Calculated properties

DFT (r2SCAN) gives ordered PdSi₀.₂₅Ge₀.₇₅ (space group Pmm2) an atomic volume of 19.9 Å³/atom.

DFT (LDA) predicts that GeNi₆Ga (space group P4/mmm) (remark: doubtful: it includes the strain energy of another functional's geometry) has a heat of formation of -0.33 eV atom⁻¹.

DFT (LDA) gives Y₂Pt₄ZnGa₃ (space group P4̄m2) (remark: doubtful: it includes the strain energy of another functional's geometry) a heat of formation of -0.91 eV atom⁻¹.

DFT (PBEsol) gives Pb5SnTe6 (space group C2/m) a heat of formation of -0.35 eV atom⁻¹.

DFT (r2SCAN) gives K₂AgAuS₂ (space group P6̄m2) (ordered P6̄m2 structure with 0% unlike-atom pairs) an atomic volume of 24.8 Å³/atom.

DFT (r2SCAN) gives V₅W₃Pd₄ (space group I4mm) (ordered I4mm structure with 50% unlike-atom pairs) an atomic volume of 14.5 Å³/atom.

DFT (r2SCAN) gives SrCuNi₂F₈ (space group Cmmm) a density of 4.439 g/cm³, an average nearest-neighbor distance of 2.022 Å, a length of lattice vector a of 6.730 Å, a b-axis lattice constant of 7.176 Å, a c of 6.515 Å and a mean bond length between the Ni site and its 6 nearest neighbours of 2.038 Å.

DFT (r2SCAN) gives SrZrF₆ (space group Fm3̄m) a density of 2.788 g/cm³, an average nearest-neighbor distance of 2.068 Å, a length of lattice vector a of 8.869 Å and a mean bond length between the Zr site and its 6 nearest neighbours of 2.018 Å.

HSE06+D3(BJ) gives SiI3F (space group Pnma) (at 4.5 GPa) (remark: doubtful) a conduction-band effective mass of 0.68 m0.

r²SCAN+rVV10 predicts that Re3S2Se2Te2 (space group P3m1) (remark: doubtful: it includes the strain energy of another functional's geometry) has a heat of formation of -0.07 eV atom⁻¹.

r²SCAN+D3(BJ)-ATM predicts that anti-ReO3 Cu₃N (-1.6% equibiaxial strain in (110)) has an atomic volume of 13.3 Å³/atom. Measurements on unstrained Cu3N (Pm-3m) find a volume of 13.87 Å³/atom (diffraction).

PBEsol0 gives Pb3Nb2O8 (space group R-3m) (on the lattice of Ba3Nb2O8) a calculated E_gap of 5.00 eV. When unstrained Pb3Nb2O8 (phase not stated) is measured, the band gap is 2.72 eV.